Compound, Symmetry, Case, Method, Remark, Result, observed
Lu2TaNbO8, P2, -, LAK, -, hole mass (harmonic mean over directions) 1.815 m_e, -
eta-AuSn4, Ccce, "(001) surface, 9.8 Å film", SevenNet-l3i5 (machine-learned potential), -, surface energy 0.29 J/m2, -
GeBi2Se2Te2, R-3m, "(10-11) surface, 10.7 Å film", GGA-PBEsol, -, mean distance to the nearest neighbour 2.765 Å; distance between the film's outermost nuclei 11.37 Å; shortest distance between two atoms 2.501 Å, -
Cu2HfP2, P-3m1, "(0001) surface, 12.1 Å film", RPBE, -, density of states within about 0.2 eV of the Fermi level 0.163 states/eV per atom, -
SnSiO4, Cmmm, "(010) surface, 9.7 Å film", HSE, -, ionization energy 8.10 eV, -
NaBiSSe, R3m, "(11-20) surface, 8.2 Å film", AM05, -, calculated band gap 1.68 eV, -
Ti2TaPd3Si2Ge, Pm, -, r²SCAN, -, density 8.858 g/cm³; mean distance to the nearest neighbour 2.514 Å; lattice constant a 6.458 Å; lattice constant b 3.743 Å; lattice constant c 6.467 Å; β of the conventional cell 119.7 °, -
sodium gallium aluminum oxide (Na₂GaAlO₄), "Pc, No. 7", "neutral antisite Al on the Ga sublattice, 32-atom supercell", HSE06@PBE, -, calculated widest gap near the Fermi level 5.138 eV; calculated gap between filled and empty levels 5.138 eV, -
InGaN2, Cm, -, PBEsol+D3(BJ), -, calculated widest gap near the Fermi level 0.501 eV; calculated gap between filled and empty levels 0.501 eV, "In0.5Ga0.5N (alloy, wurtzite, P63mc): band gap 1.75 eV (film, 295 K, optical absorption)"
Zr₂PdZn intermetallic, "P4/mmm, No. 123", "(110)-oriented surface, 7.1-Å-thick slab", GGA-PBE, doubtful: it includes the strain energy of another functional's geometry, surface energy 1.56 J/m2, -
Al6As5P, Cm, -, PET-OMat-S (machine-learned potential), -, longitudinal speed of sound in a polycrystal 6.045 km/s; transverse speed of sound in a polycrystal 3.465 km/s; elastic Debye temperature 402.5 K, -
ordered ZnS₀.₅Te₀.₅(112̄0) surface, "P3m1, No. 156", 4.0-Å-thick slab, GGA-PBEsol, -, electron affinity 2.96 eV, -
GaAlNP(112̄0) surface, "P3m1, No. 156", 3.5-Å-thick slab, DFT-LDA, -, electron affinity 3.25 eV, -
ordered Sc₀.₇₅Al₀.₂₅N, "Pm3̄m, No. 221", -, GGA-PBE, -, calculated widest gap near the Fermi level 0.395 eV; calculated gap between filled and empty levels 0.395 eV, -
beta-Ga2O3, C2/m, "(100) surface, 6.0 Å film", HSE06@PBE, -, electron affinity 4.45 eV, "electron affinity 4 eV (single crystal, (100) face, photoemission spectroscopy)"
wurtzite InN, P63mc, "(11-20) surface, 5.3 Å film", HSE, -, ionization energy 5.88 eV, -